First-principles data

double perovskite LiLa$_2$NbO$_6$ by LDA -> computed smallest direct gap 3.462 eV
InSi$_3$C$_3$N (Pm) by M08-HX -> computed smallest direct gap 5.954 eV
K$_2$SnF$_6$ (P$\bar{3}$1m) by DD-RSH-CAM -> computed smallest direct gap 13.02 eV
In2AlP2As (P3m1), -4.5% biaxial strain in the (0001) plane by HSE06 -> computed smallest direct gap 1.763 eV
MgAu$_2$SnSSe$_3$ (Cm) by HSE06 -> computed smallest direct gap 0.683 eV, hole mass (harmonic mean over directions) 0.210 m_e
BaNiF$_6$ (R$\bar{3}$m), +2% uniaxial strain along [1-100], other dimensions held by r2SCAN -> computed smallest direct gap 2.226 eV
Cs$_2$CaCd$_2$S$_4$ (C2/m), +2.4% uniaxial strain along [100] by AM05 -> computed smallest direct gap 2.043 eV
SnGeSi6 (Pmm2), at 1 GPa by MS2 -> computed smallest direct gap 0.711 eV
Pb$_5$S$_4$Te (R$\bar{3}$m), -2% biaxial strain in the (11-20) plane by HSE06 -> computed smallest direct gap 0.754 eV, energy relative to the unstrained cell 7.388 meV/atom, mean in-plane stress, positive in tension -2.176 GPa
BeCdO$_2$ (I$\bar{4}$2d), at 6 GPa by PBEsol -> computed smallest direct gap 1.585 eV
NaLi$_3$B$_2$F$_{10}$ (C2/m), +1% biaxial strain in the (001) plane by HISS -> computed smallest direct gap 10.84 eV, energy relative to the unstrained cell 0.614 meV/atom, mean in-plane stress, positive in tension 0.874 GPa
NaLuRuH$_6$ (F$\bar{4}$3m), +4.5% shear strain between [110] and [001] by SCAN -> computed smallest direct gap 3.214 eV
Sr$_4$Br$_3$Cl$_5$ (Pm), +3.6% shear strain between [100] and [010] by LDA -> computed smallest direct gap 4.542 eV
AgAsS (Pnma) by HSE06 -> computed smallest direct gap 0.716 eV
cubic Li$_3$Sb, +2% biaxial strain in the (001) plane by LDA+SOC -> computed smallest direct gap 1.908 eV; vs experiment: Li3Sb (Fm-3m): smallest direct gap 3.1 eV (film, optical)
cubic KTaO$_3$, +1.5% biaxial strain in the (110) plane by r2SCAN -> computed smallest direct gap 3.089 eV; vs experiment: unstrained KTaO3 (Pm-3m): smallest direct gap 4.35 eV (single crystal, spectroscopic ellipsometry)
ZnTiF6 (Fm-3m) by MS0 -> computed smallest direct gap 4.783 eV
GaAl$_3$N$_4$ (R3m), +1% biaxial strain in the (0001) plane by RS-DDH -> computed smallest direct gap 4.865 eV; vs experiment: Al0.75Ga0.25N (alloy, wurtzite, P63mc): band gap 5.25 eV (film, 300 K, deep-UV photoluminescence)
F (R-3m), at 3 GPa by HSE06+D3 -> computed smallest direct gap 5.660 eV
Mg$_3$N$_2$ (P6$_3$/mmc) by HSE06 -> computed smallest direct gap 2.528 eV; vs experiment: Mg3N2 (anti-bixbyite, Ia-3): band gap 2.8 eV
YInSe2 (R-3m), on the lattice of ScInSe2 by mTASK -> computed smallest direct gap 1.758 eV
Na$_2$TiCl$_6$ (P$\bar{3}$m1) by r2SCAN -> computed smallest direct gap 2.313 eV
GaSnIO$_6$ (P312) by HSE06 -> computed smallest direct gap 2.328 eV
ZnBeSe$_2$ (I$\bar{4}$2d), +4.5% shear strain between [110] and [001] by PBEsol+D3 -> computed smallest direct gap 2.365 eV